{"formula": "C₄H₃Cl₂NS", "sg": "P2₁/c, monoclinic", "case": "at 3 GPa", "xc": "TASK", "electron effective mass [m_e]": 1.69}
{"formula": "TiCu2Al", "sg": "Fm-3m", "lab value": "volume = 13.66 Å³/atom (diffraction)", "xc": "EAM (force field)", "volume [Å³/atom]": 14.5}
{"formula": "SnAlCuSc", "sg": "Pmmm, orthorhombic", "xc": "HSE12s", "bulk modulus [GPa]": 86}
{"formula": "NiPt₂Co₃Pd₂", "sg": "I4̄m2, tetragonal", "case": "+0.75% biaxial strain in the (100) plane", "xc": "DFT (r2SCAN)", "remark": "doubtful", "energy relative to the unstrained cell [meV/atom]": 1.080}